Simulation summary

DFT-PBEsol predicts that orthorhombic NbB (No. 62) has a volume of 11.2 Å³ per atom. Measurements on NbB (Cmcm) find a volume of 11.39 Å³/atom (diffraction).
DFT-PBEsol predicts that monoclinic PbSnSSe (No. 10) (-1.5% uniaxial strain along [100]) has a volume of 25.9 Å³ per atom.
DFT (LDA) predicts that orthorhombic Cd₄HgS₄Te (No. 44) has a volume of 26.1 Å³ per atom.
rVV10 gives HfSe3 (P21/m) (-1.5% uniaxial strain along [010]) a volume of 24.2 Å³ per atom.
r2SCAN+D3(BJ) gives tetragonal Au₂AgZn (No. 123) a volume of 16.2 Å³ per atom.
DFT (LDA) gives hexagonal TaCuGe (No. 194) a volume of 14.2 Å³ per atom.
HISS gives rhombohedral Mo₂N (No. 166) (at 4 GPa) a volume of 11.5 Å³ per atom. As measured, Mo2N (I41/amd) at ambient pressure has a volume of 11.76 Å³/atom (diffraction).
DFT-r2SCAN predicts that rhombohedral RbLaSeTe (No. 160) has a volume of 37.7 Å³ per atom.